DFT results

When anatase TiO₂ (-0.75% uniaxial strain along [001]) is calculated with rev-vdW-DF2, the volume is 12 Å³/atom. As measured, unstrained TiO2 (I41/amd) has a volume of 11.35 Å³/atom (298 K, diffraction).